DFT results

tetragonal Hf₃Te₂ in I4/mmm, +2.25% [100] uniaxial strain by vdW-DF2 => cell volume per atom 28.2 Å³/atom
CsKH2Cl4 in I422 by PET-MAD-S 1.6 (machine-learned potential) (remark: without LO-TO splitting) => maximum zone-center phonon frequency (no LO-TO splitting) 830 cm-1
2H-molybdenum ditelluride in P6₃/mmc, +1.5% shear, axes [11-20] and [0001] by r²SCAN+rVV10 => strain energy 0.329 meV per atom, τ 0.271 GPa
cubic FeNi in Pm-3m by LDA => net magnetic moment μ 1.66 μB/atom [measured: FeNi (alloy, Fm-3m): saturation moment per atom = 1.64 μB (magnetic induction)]
NiO in Fm-3m, +1.6% biaxial strain in the (001) plane by LDA (remark: not the ground state) => theoretical VBM–CBM gap 0.00 eV [measured: unstrained NiO (Fm-3m): band gap = 3.6 eV]
rhombohedral In₇NSb₆ in R3m by PET-OMat-S (machine-learned potential) => lowest ω_opt(Γ) (< 0 if imaginary) -41.50 cm-1
trigonal Ba₃As₂S₈ in P-3m1, biaxially strained by +1.5% in the (0001) plane by BLYP => CBM effective mass 0.42 m_e
Sn7S2Se2Te3 in R-3m, +2.4% biaxial strain in the (0001) plane by SG4 => strain energy 6.771 meV per atom, half-trace of the in-plane stress tensor (compression negative) 1.671 GPa
monoclinic Ge₂H₁₂B₂N₂ in P2₁/c, at p = 3 GPa by rVV10 => hole conductivity effective mass (directional harmonic mean) 1.274 m_e
triclinic GaHgBr₄ in P-1, biaxially strained by +4.5% in the (001) plane by PBEsol+D3(BJ) => theoretical direct gap Eg,dir 2.430 eV
TaMoCo5Pt in Amm2 by PET-OMat-S (machine-learned potential) => cell volume per atom 12.5 Å³/atom
tetragonal CdCo₂Fe in P4/mmm by r2SCAN => net magnetic moment μ 1.63 μB/atom
ScPtNS in P4/mmm by PET-OMat-S (machine-learned potential) => shear modulus (VRH average) 50.11 GPa, Hill-averaged Young's modulus 135.7 GPa, C11 327.4 GPa, C12 154.4 GPa, C13 52.15 GPa, C33 259.8 GPa
hexagonal gallium arsenide in P6₃/mmc by PBEsol => D(E) averaged from about 0.2 eV below to about 0.2 eV above EF 0.423 states/eV per atom, Fermi velocity averaged over the Fermi surface 8.977 10⁵ m/s
orthorhombic calcium orthogermanate in Ama2 by r2SCAN => ρ 3.831 g cm⁻³, nearest-neighbor distance averaged over all atoms 1.903 Å, lattice parameter a 7.657 Å, b lattice parameter 8.597 Å, cell length c 5.709 Å [measured: Ca2GeO4 (α): density = 3.62 g/cm³]
trigonal Zn₂Au₂Ba₃P₄ in P-3m1 by HSE06 => D(E) averaged from about 0.4 eV below to about 0.4 eV above EF 0.092 states/eV per atom
rhombohedral Al₄Ir₂Mn in R-3m by r2SCAN => formation energy per atom -0.85 eV per atom
monoclinic C₆H₄ClNO in P2₁, biaxially strained by +1% in the (100) plane by mTASK (remark: doubtful) => hole conductivity effective mass (directional harmonic mean) 4.300 m_e
orthorhombic MgGaZn₂ in Pmma, +2% [001] uniaxial strain, lateral dimensions fixed by MS-PBEl => D(E) averaged from about 0.2 eV below to about 0.2 eV above EF 0.313 states/eV per atom
trigonal Al₂YInN₄ in P3m1, biaxially strained by +3% in the (0001) plane by M06-2X => theoretical direct gap Eg,dir 5.100 eV
Sr2RuAlO6 in Fm-3m by PBEsol+DMFT (remark: not the ground state) => largest long-lived d-shell local moment in the paramagnetic state 2.298 μB, maximum short-time (τ = 0) d-shell moment 2.621 μB
Rb2PbS2 in Ibam by PET-OMAD-S (machine-learned potential) => formation energy per atom -0.84 eV per atom
rhombohedral VNiO₃ in R-3 by GAM (remark: doubtful: it includes the strain energy of another functional's geometry) => formation energy per atom -1.33 eV per atom
orthorhombic RuTaSi in Pnma, constrained to the TaCoSi lattice by r2SCAN => D(E) averaged from about 0.4 eV below to about 0.4 eV above EF 0.539 states/eV per atom
tetragonal Cr₂Zr₃C₂N₃ in I4mm by HSE06 => theoretical VBM–CBM gap 0.00 eV
monoclinic Nb₄CdCaO₁₂ in C2/m, -1.5% [010] uniaxial strain by HSE06 => theoretical VBM–CBM gap 4.86 eV
rhombohedral Ga₂Au₂C₃ in R3m by AM05 => formation energy per atom 1.15 eV per atom
monoclinic HfIn₂MgN₄ in P2/m by HSE06 => theoretical direct gap Eg,dir 3.160 eV, hole conductivity effective mass (directional harmonic mean) 0.463 m_e, median optical excitation energy 7.027 eV
orthorhombic MoNbTe₄ in Amm2, -0.8% [100] uniaxial strain by r²SCAN+rVV10 => cell volume per atom 26.4 Å³/atom
trigonal WMnSrO₆ in P312 by HSE06 => Debye characteristic temperature from elastic data 413.9 K
rhombohedral Ni₄PdPt₂ in R3m, spin polarization neglected by HSEsol (remark: doubtful: it includes the strain energy of another functional's geometry) => relative energy E_rel (FM-initialized state taken as zero) 620.0 meV per Ni atom
orthorhombic NiCoSi₂ in Pmc2₁ by LDA => D(E) averaged from about 0.2 eV below to about 0.2 eV above EF 0.333 states/eV per atom